| crystal | space group | system | theory | remark | result | experiment |
|---|---|---|---|---|---|---|
| Hg4S3Se | Pmn21 | - | HSE06 | - | computed band gap 0.3 eV | - |
| Mn3Co2IrSi6 | C2/m | - | r2SCAN | - | bulk modulus 256 GPa | - |
| TiCo4Cu | F-43m | Pt_Cu defect, 1-in-4 replacement | PBEsol | - | lattice constant a 6.530 Å; mean distance from the doped site to its 16 nearest neighbours 2.747 Å; change in volume per atom 1.154 % | - |
| Sr6N2OF3 | C2/m | N_i^0 defect, periodic cell with 36 atoms | r2SCAN | - | largest shift of a host atom 2.508 Å | - |
| Fe2P2O7 | C2/m | - | r2SCAN | - | volume 11 Å³ per atom | Fe2P2O7 (P21/c): volume = 11.11 Å³/atom (298 K, diffraction) |
| ZnCdAc4O8 | Cmmm | - | r2SCAN | doubtful: the cell and its end members may not have kept one structure | energy of mixing from ZnAc2O4 and CdAc2O4 in the I4/mmm structure -1.939 meV/atom | - |
| TcCl3 | C2/m | neutral Cl interstitial, 32-atom cell, Cl-rich | rev-vdW-DF2 | doubtful: it includes the strain energy of another functional's geometry | defect formation energy 1.5 eV | - |
| SrCuCrAs2 | I-4m2 | (100) surface, d_slab = 6.0 Å | WC | - | density of states within about 0.2 eV of the Fermi level 0.440 states/eV per atom; spin polarisation near the Fermi level 64.95 %; largest spin moment on one atom 3.379 μB | - |
| VWGe4 | C2/m | (110) surface, d_slab = 9.1 Å | r2SCAN | - | work function 4.9 eV | - |
| MgRuGa | Amm2 | (100) surface, 6.3 Å film | r2SCAN | - | mean distance to the nearest neighbour 2.562 Å; distance between the film's outermost nuclei 4.456 Å; shortest distance between two atoms 2.474 Å | - |
| MgZn4S4Se | Imm2 | (100) surface, 3.9 Å film | HSE06 | - | computed smallest direct gap 3.676 eV | - |
| MgCu2Se2 | R-3m | (10-11) surface, 10.0 Å film | r2SCAN | - | surface energy 0.5 J/m² | - |
| Ta2MoAlN2 | P21/m | V_Mo^0 defect, 24-atom supercell, referenced to the pure elements | HSE06 | doubtful: it includes the strain energy of another functional's geometry | defect formation energy 1.8 eV | - |
| PtS | P42/m | Lu_Pt defect (site 1 of 3), 1-in-16 replacement | r2SCAN | - | lattice constant a 6.490 Å; lattice constant c 6.651 Å; mean distance from the doped site to its 4 nearest neighbours 2.605 Å; change in volume per atom 1.765 % | - |
| YPd2Si2 | I4/mmm | (100) surface, d_slab = 6.1 Å | PBEsol | - | surface energy 1.8 J/m² | - |
| RbKPtTe2 | Imm2 | - | PBEsol | doubtful | hole mass (harmonic mean over directions) 1.572 m_e | - |
| triclinic CuWO4 | P-1 | (110) surface, 6.9 Å film | PBEsol | not the ground state | surface energy 0.8 J/m² | - |
| Ir2Co2PtAl5 | C2/m | Pt_Ir^0 defect, periodic cell with 30 atoms | HSE06 | - | density of states within about 0.4 eV of the Fermi level 0.215 states/eV per atom | - |
| YAgSSe | R-3m | (0001) surface, d_slab = 10.9 Å | HISS | - | electron affinity 4.2 eV | - |
| In3AlP4 | R-3m | V_P^0 defect (next to 3 Al and 3 In), 32-atom supercell, referenced to the pure elements | HSE06 | doubtful: it includes the strain energy of another functional's geometry | defect formation energy -0.2 eV | - |
| Pt4CuAl3 | Fmmm | (100) surface, d_slab = 4.0 Å | r2SCAN | - | mean distance to the nearest neighbour 2.527 Å; distance between the film's outermost nuclei 2.277 Å; shortest distance between two atoms 2.497 Å | - |
| SrRuNiO6 | P312 | - | TM | - | density of states within about 0.4 eV of the Fermi level 0.378 states/eV per atom; spin polarisation near the Fermi level 65.12 %; largest spin moment on one atom 1.209 μB | - |
| K2MgSnTe4 | I-42m | - | PBEsol+D3(BJ) | - | hole mass (harmonic mean over directions) 0.647 m_e | - |
| B19 VPt | - | (001) surface, d_slab = 9.5 Å | r2SCAN+SOC | doubtful: it includes the strain energy of another functional's geometry | surface energy 2.2 J/m² | - |
| Mo3VTe8 | Pmm2 | - | LDA | - | density of states within about 0.4 eV of the Fermi level 0.442 states/eV per atom; largest spin moment on one atom 0.000 μB | - |
| IrAu8 | I4/mmm | - | vdW-DF-cx | - | density of states within about 0.4 eV of the Fermi level 0.565 states/eV per atom | - |
| Li2TeI6 | - | Se_Te defect in a sheet, 1-in-7 replacement | PBEsol | - | lattice constant a 7.185 Å; height between the outermost atoms 3.409 Å; mean distance from the doped site to its 6 nearest neighbours 2.806 Å; change in area per atom -0.531 % | - |
| Fe4Pt3Pd2 | C2/m | - | HSE12s | - | net moment 1.7 μB per atom | - |
| Sc2HfCu | P4/mmm | - | PBEsol | - | elastic constant C13 67.19 GPa; elastic constant C33 118.2 GPa; elastic constant C44 58.55 GPa; Poisson's ratio (Hill average) 0.283; longitudinal speed of sound in a polycrystal 4.512 km/s; transverse speed of sound in a polycrystal 2.482 km/s | - |
| RbNa2Bi | Fm-3m | (110) surface, 14.1 Å film | HSE06 | - | computed smallest direct gap 0.255 eV | - |
| K2Rh2SeS3 | Cm | - | PET-OMat-S (machine-learned potential) | - | transverse speed of sound in a polycrystal 2.714 km/s; elastic Debye temperature 323.8 K | - |
| BaGe2 | Cmmm | - | r2SCAN | - | density of states within about 0.4 eV of the Fermi level 0.463 states/eV per atom | - |